{"compound": "Al2 Ca1 Si2 (11-20)", "space_group": "No. 164", "system": "6.2 Å film", "method": "LDA", "remark": "doubtful: it includes the strain energy of another functional's geometry", "specific surface energy [J m⁻²]": 1.13}
{"compound": "Sn6 V6 Y1", "space_group": "No. 191", "method": "r²SCAN", "ΔH_f [eV/atom]": -0.26}
{"compound": "NiSi2", "space_group": "Fm-3m", "method": "LDA", "average volume per atom [A^3/atom]": 12.8, "expt.": "volume = 13.17 Å³/atom (diffraction)"}
{"compound": "Cd1 Te2 Zn1 (11-20)", "space_group": "No. 156", "system": "8.8 Å film", "method": "PBE+D4", "remark": "doubtful: it includes the strain energy of another functional's geometry", "specific surface energy [J m⁻²]": 0.33}
{"compound": "Au1 Pb4 Rh1", "space_group": "No. 97", "method": "PET-OMat-S (machine-learned potential)", "second-order elastic constant C44 [GPa]": 12.39}
{"compound": "Pt2Pd2GeSi", "space_group": "Cm", "system": "Zn substituting for Si (next to 4 Pd and 4 Pt), 1 in 6", "method": "GGA-PBEsol", "a [Å]": 6.969, "b [Å]": 4.079, "unit-cell edge length c [Å]": 13.54, "mean dopant-site bond length (CN = 8) [Å]": 2.516, "per-atom volume change ΔV/V_0 [%]": 0.161}
{"compound": "PtTe", "space_group": "R-3m", "system": "neutral Pt vacancy, 28-atom cell, Pt-rich", "method": "PET-OMat-S (machine-learned potential)", "E_f [eV]": 1.98}
{"compound": "Ga1 In1 Te2 (11-20)", "space_group": "No. 166", "system": "4.2 Å film", "method": "GGA-PBEsol", "specific surface energy [J m⁻²]": 0.22}